Simulation summary

rhombohedral CdAl4P4Se (R3m), neutral P-site vacancy (V_{P}) (site 2 of 4), cell size N_atoms = 40
functional: SOGGA
remark: doubtful: the moment doesn't fit the electron count, so bands are partly filled on this k-mesh
net spin magnetization integrated over the cell: 0.554 μB
maximum atom-resolved spin moment: 0.030 μB

CaSb (P63/mmc), (10-10) surface, 12.3 Å film
functional: PBEsol+D3(BJ)
remark: doubtful: the cells may differ in a second way, such as a distortion that only some of them made, so their differences needn't come from the stated change
electron work function: 3.11 eV

orthorhombic TaNb3O8 (Immm)
functional: HSE06
calculated band gap: 0.00 eV

ZrMnGe, (001) film, ~14 Å thick, indexed on the ordered crystal's axes, outermost Zr replaced by Ta
functional: SOGGA
magnetic moment per atom: 0.08 Bohr magnetons per atom

tetragonal HfAg4 (I4/mmm)
functional: PBEsol
remark: doubtful: it relaxed to a cell whose proportions differ from the given one's by over 8%
D(E) averaged from about 0.4 eV below to about 0.4 eV above E_F: 0.521 states/eV per atom

tetragonal vanadyl molybdate (P4/n)
functional: PBEsol
D(E) averaged from about 0.4 eV below to about 0.4 eV above E_F: 0.291 states/eV per atom
spin polarisation near the Fermi level: 11.04 %
maximum atom-resolved spin moment: 0.179 μB
measured: ordered moment 0.41 μB (for V, 2 K, neutron powder diffraction)

tetragonal Mg2CeSi2 (P4/mmm)
functional: HSE06
magnetic moment per atom: 0.21 Bohr magnetons per atom

Sc5Fe (C2/m), (110) surface, 12.2 Å film
functional: HSE06
calculated band gap: 0.00 eV